DFT-r2SCAN gives YNi3B2 (space group P6/mmm) (no spin) an energy of formation of -0.46 eV/atom. DFT-r2SCAN predicts that TaVOs (space group P3m1) has an energy of formation of -0.40 eV/atom. DFT-PBEsol gives Ca2MgNi3N3 (space group P42/mmc) an energy of formation of -0.64 eV/atom. DFT-r2SCAN gives KOs2O6 (space group P-1) an energy of formation of -1.33 eV/atom. DFT-r2SCAN predicts that K2MgH4 (space group I4/mmm) has an energy of formation of -0.35 eV/atom. r2SCAN+rVV10 predicts that 1T-palladium diselenide has an energy of formation of -0.32 eV/atom. DFT-PBEsol predicts that Ta2CAs (space group P63/mmc) has an energy of formation of -0.67 eV/atom. DFT-r2SCAN predicts that V6Si5 (space group Ibam) has an energy of formation of -0.57 eV/atom. As measured, V6Si5 (Ibam) has a formation enthalpy of -542 kJ/mol (298 K, Knudsen effusion mass spectrometry). DFT-r2SCAN predicts that cubic perovskite CsHgF3 (space group Pm-3m) has an energy of formation of -2.20 eV/atom. rev-vdW-DF2 gives Pt2Al3 (space group P-3m1) an energy of formation of -1.00 eV/atom. In the lab, it shows a formation enthalpy of -0.9846 eV/atom (quoted from the de Boer and Pretorius compilations). DFT-r2SCAN predicts that AlO(OH) (aluminum oxide hydroxide) (space group R3m) has an energy of formation of -2.48 eV/atom. As measured, AlO(OH) (boehmite, Cmcm) has a formation enthalpy of -1000 kJ/mol (298 K). DFT-r2SCAN gives Y2SiI (space group P-3m1) an energy of formation of -0.96 eV/atom. DFT-HSE06 predicts that CaSnN2 (space group I-42d) has an energy of formation of -0.39 eV/atom. DFT-r2SCAN gives Ba2NF (space group P-3m1) an energy of formation of -1.97 eV/atom. DFT-r2SCAN gives BaAu (space group Pnma) an energy of formation of -0.79 eV/atom. DFT-r2SCAN gives YZr2N3 (space group I4/mmm) an energy of formation of -1.92 eV/atom. DFT-PBE gives BaZnO2 (barium zinc oxide) (space group P3121) an energy of formation of -2.03 eV/atom. DFT-r2SCAN gives Rh2Th3B2N3 (space group I4/mmm) an energy of formation of -1.33 eV/atom. r2SCAN+rVV10 predicts that 1T-ZrTe2 (space group P-3m1) has an energy of formation of -1.06 eV/atom. Measurements on it find a formation enthalpy of -294.1 kJ/mol (powder, 298.15 K, fluorine combustion calorimetry). r2SCAN+rVV10 gives La3S4 (space group I-43d) an energy of formation of -2.50 eV/atom. As measured, La3S4 (I-43d) has a formation enthalpy of -401 kcal/mol (298 K). DFT-r2SCAN gives YCuZn (space group Imm2) an energy of formation of -0.34 eV/atom. DFT-r2SCAN gives MoNiSi (space group Cmcm) an energy of formation of -0.51 eV/atom. r2SCAN+rVV10 predicts that HgScCl4 (space group P-1) has an energy of formation of -1.90 eV/atom. DFT-r2SCAN predicts that Ta2O3F4 (space group P4/m) has an energy of formation of -3.31 eV/atom.